Calculated properties

Measurements on PW (Pnma) find a band gap of 0 eV (a metal, no gap). According to SCAN+rVV10, MnP-type PW [Pnma, #62] has a calculated band gap of 0.00 eV.
According to r²SCAN, BaMn4P4Y [P4/mmm, #123] (external pressure of 3 GPa) has an elastic constant C13 of 74.11 GPa, an elastic constant C33 of 142.7 GPa, an elastic constant C44 of 78.24 GPa, a largest spin moment on one atom of 2.047 μB, a Poisson's ratio (Hill average) of 0.247 and a longitudinal speed of sound in a polycrystal of 6.037 km/s.
According to rVV10+SOC, CeHI2 [R3m, #160] has a net magnetic moment of 0.24 μB per atom.
According to PET-OMat-S (machine-learned potential), LaNiGeN [P4/nmm] has a bulk modulus of 123 GPa.
At the MACE-MPA-0 (machine-learned potential) level, S2Sc [C2/m, #12] shows a formation energy of -1.51 eV per atom.
According to MS-B86bl, NiPt3 [P4/mmm, #123] has a density of states within about 0.2 eV of the Fermi level of 0.953 states/eV per atom, a mean Fermi velocity of 4.374 10⁵ m/s, a spin polarisation near the Fermi level of -5.68 % and a largest spin moment on one atom of 1.028 μB.
At the HSE level, Al3Co2 [P-3m1, #164] shows a density of states within about 0.2 eV of the Fermi level of 0.506 states/eV per atom.
At the MACE-MPA-0 (machine-learned potential) level, MgO8Pd4 [R-3m, #166] (remark: without LO-TO splitting) shows a highest zone-center phonon frequency of 514 cm⁻¹.
In the lab, unstrained CuY (Pnma) shows a Debye temperature of 260 K (calorimetric, calorimetry 2-80 K). At the HSE level, CuY [Cmcm, #63] (with the lattice vectors of YAu) shows a transverse speed of sound in a polycrystal of 1.688 km/s and an elastic Debye temperature of 195.9 K.
According to SG4, C8H20Cl4Se2Sn [P2_1/c, #14] (external pressure of 1 GPa) has a calculated smallest direct gap of 2.696 eV.
According to SevenNet-0 (machine-learned potential), ordered SnS0.2Se0.8 [C2/m, #12] (external pressure of 1.5 GPa) has a volume of 26.5 Å³ per atom.
According to HSE, Cu9FeTi2 [P4/mmm, #123] (with the lattice vectors of Ti2FeNi9) has a calculated band gap of 0.00 eV.
According to MS0, BC2Hf6 [P-31m, #162] (P-31m atomic arrangement with 67% mixed pairs) has a calculated band gap of 0.00 eV.
At the PET-MAD-S 1.6 (machine-learned potential) level, Cd3S2Se4Zn3 [P3m1, #156] shows a formation energy of -0.83 eV per atom.
According to GGA-PBEsol, CrInO2 [C2/m, #12] (-0.75% (010) biaxial strain) has a density of states within about 0.4 eV of the Fermi level of 0.240 states/eV per atom, a largest spin moment on one atom of 2.653 μB, an energy relative to the unstrained cell of 1.466 meV/atom and a mean in-plane stress, positive in tension of -2.422 GPa.
In experiments on unstrained HfN (Fm-3m), the volume is 11.53 Å³/atom (diffraction). At the WC level, rock-salt HfN [Fm-3m, #225] (uniaxial strain ∥ [111]: +2.4%) shows a volume of 11.6 Å³ per atom.